1. Ba-Sr-Sn compound BaSr7Sn16 in No. 6: PET-OMAD-S (machine-learned potential) G_VRH 12.19 GPa, E_VRH 31.69 GPa, maximum phonon frequency at Γ (simulation cell) 171.8 cm^-1, energy relative to the composition-weighted average of BaSn2 and SrSn2 in their Pnma forms 5.529 meV/atom, Poisson's ratio (Hill) 0.300, polycrystalline longitudinal sound velocity 2.691 km s⁻¹
2. hafnium ruthenium arsenide (HfRu2As2) in No. 139: HSE06 calculated E_g 0.00 eV
3. cesium thorium tin sulfide (Cs2ThSnS4) in No. 10: r2SCAN atomic volume 31.8 Å³/atom
4. rubidium cadmium phosphide (RbCdP) in No. 194: GAM bulk modulus B_0 26 GPa
5. LiCu3SSe in No. 156: PBEsol reciprocal of the direction-averaged inverse hole effective mass 0.591 m_e
6. Pb2CdTeO6 in No. 225: HSE06 theoretical density 8.860 g/cm^3, avg. NN distance r_NN 2.140 Å, unit cell dimension a 8.255 Å, Pb-site bond length averaged over the 12 nearest neighbours 2.923 Å; vs lab value: Pb2CdTeO6 (monoclinic): density 8.932 g/cm³ (calculated from X-ray cell)
7. indium aluminum phosphide (In3Al2P5) in No. 119, (001) in-plane biaxial strain of +2%, no out-of-plane cell relaxation: rVV10 ΔE vs. the undeformed cell 8.646 meV/atom, average in-plane stress (σ_xx + σ_yy)/2 (tensile > 0) 2.756 GPa
8. Ta-Pt compound TaPt in No. 123: BEEF-vdW frequency of the lowest Γ-point optical mode (negative values denote imaginary frequencies) 112.1 cm^-1
9. L10 NiPt: r2SCAN frequency of the lowest Γ-point optical mode (negative values denote imaginary frequencies) 176.0 cm^-1
10. sodium bismuth hafnium oxide (NaBiHf2O6) in No. 44, uniaxially strained by -1% along [001]: GW (G0W0@r²SCAN) calculated smallest valence-to-conduction band gap at the same k-point 4.626 eV
11. mercury gallium sulfide (HgGaS2) in No. 140: r2SCAN frequency of the lowest Γ-point optical mode (negative values denote imaginary frequencies) -189.3 cm^-1
12. Ba-Sr-Au-Sn compound BaSr3Au4Sn2 in No. 5: SevenNet-l3i5 (machine-learned potential) isotropic aggregate V_S 1.198 km s⁻¹, θ_D from the mean sound velocity 130.2 K
13. AgGaTe2 in I-42d, -2.25% uniaxial strain along [110]: PBEsol atomic volume 29.6 Å³/atom; vs lab value: unstrained AgGaTe2 (I-42d): volume 29.51 Å³/atom (diffraction)
14. Sc2InAl3N6 in P-3m1: PET-OMAD-S (machine-learned potential) frequency of the lowest Γ-point optical mode (negative values denote imaginary frequencies) 91.77 cm^-1, average lattice thermal conductivity at room temperature 12.06 W/(m·K), lattice thermal conductivity perpendicular to the c axis at room temperature 12.93 W/(m·K), c-axis lattice thermal conductivity at room temperature 10.33 W/(m·K), directionally averaged lattice thermal conductivity at room temperature without isotope scattering 12.07 W/(m·K)
15. lithium strontium antimonide (Li4SrSb2) in No. 166: PET-OMAD-S (machine-learned potential) (remark: without LO-TO splitting) maximum zone-center phonon frequency (no LO-TO splitting) 387 cm^-1
16. Eu2Mg2SiGe in Pmc21: TASK electronic DOS in a window of about ±0.4 eV centered on the Fermi energy 2.122 states/eV per atom, spin polarisation of the electronic states near the Fermi level 99.57 %, maximum spin magnetic moment on a single atom 6.555 μ_B